First-principles data

Ta2O5 (tantalum(V) oxide) (No. 65), -3% biaxial strain in the (001) plane; DFT (PBE); theoretical minimum direct energy gap 2.696 eV; vs expt.: unstrained Ta2O5 (Amm2): band gap 4.0 eV (powder, diffuse reflectance)
BiIn3Se2Te4, nanosheet; r2SCAN meta-GGA; theoretical minimum direct energy gap 0.939 eV
wurtzite boron nitride, -1.5% biaxial strain in the (0001) plane; B3PW91; theoretical minimum direct energy gap 10.22 eV; vs expt.: BN (hexagonal (layered), P63/mmc): smallest direct gap 6.42 eV (film, 300 K, photocurrent excitation spectroscopy)
K2MgZrO4 (F-43m); HSE06@PBE; theoretical minimum direct energy gap 3.406 eV
ordered Ge0.1875Si0.8125 (No. 6), -0.75% biaxial strain in the (001) plane; PBE0@PBE; theoretical minimum direct energy gap 1.797 eV
LaYAl2O6 (No. 121), -1% biaxial strain in the (001) plane; optB86b-vdW; theoretical minimum direct energy gap 3.603 eV
wurtzite aluminum arsenide (No. 186); HSE06 hybrid DFT; theoretical minimum direct energy gap 2.536 eV; vs expt.: AlAs (zinc blende, F-43m): smallest direct gap 2.9 eV (photoresponse of surface barrier contact)
ScGaO3 (Cm), -2.4% biaxial strain in the (010) plane; rVV10; theoretical minimum direct energy gap 2.963 eV
MgZnO2 (P-4m2), +1.8% shear strain between [100] and [001]; GW (G0W0 from PBE); theoretical minimum direct energy gap 3.905 eV; vs expt.: MgZnO2 (alloy, P63mc): band gap 4.5 eV (film)
KBaF3 (No. 221); GW (G0W0 from PBE); theoretical minimum direct energy gap 7.557 eV
AgGaSiO4 (No. 24), at 3 GPa; r2SCAN meta-GGA; theoretical minimum direct energy gap 1.574 eV
InTe (indium monotelluride), nanosheet, on the lattice of InSe; DFT (PBE); theoretical minimum direct energy gap 1.761 eV
Y2GeSiO7 (Cm), +1.5% biaxial strain in the (010) plane; GW (G0W0 from PBE); theoretical minimum direct energy gap 6.446 eV
GaNO4 (No. 82); DFT (PBE); theoretical minimum direct energy gap 5.105 eV
hexagonal gallium(III) nitride, +2.4% biaxial strain in the (10-10) plane, other dimensions held; GW (G0W0 from PBEsol); theoretical minimum direct energy gap 2.311 eV; vs expt.: unstrained GaN (wurtzite, P63mc): band gap 3.4 eV (at Γ)
LaScAl2O6 (No. 44), +1.5% uniaxial strain along [001], other dimensions held; r2SCAN meta-GGA; theoretical minimum direct energy gap 4.106 eV
SnSSe, nanosheet, +1.6% biaxial strain in its plane; DFT (PBEsol); theoretical minimum direct energy gap 1.378 eV
Ag6S2HCl (No. 5); PBE+D4; theoretical minimum direct energy gap 1.429 eV
zinc-blende gallium(III) arsenide; B3PW91; theoretical minimum direct energy gap 1.141 eV; vs expt.: band gap 1.42 eV (zincblende, 300 K, spectroscopic ellipsometry)
NaCl-type lithium bromide; revPBE; theoretical minimum direct energy gap 5.340 eV; vs expt.: optical gap 7.2 eV (lowest absorption peak)
Cd2ZnSe3 (I-4m2); PBE0@PBE; theoretical minimum direct energy gap 2.157 eV; vs expt.: Cd2ZnSe3 (alloy, P63mc): band gap 1.99 eV (295 K, photoluminescence)
HT-clinoenstatite magnesium metasilicate, -1.5% biaxial strain in the (001) plane; PBE0; theoretical minimum direct energy gap 7.545 eV; vs expt.: unstrained MgSiO3 (enstatite, Pbca): band gap 8.8 eV (300 K, normal-incidence specular reflectance)
cinnabar-phase cadmium telluride; r2SCAN+D3(BJ); theoretical minimum direct energy gap 0.830 eV; vs expt.: CdTe (cubic, F-43m): band gap 1.45 eV
GaBNP (No. 187), -0.5% biaxial strain in the (0001) plane; HSE06@PBE; theoretical minimum direct energy gap 1.313 eV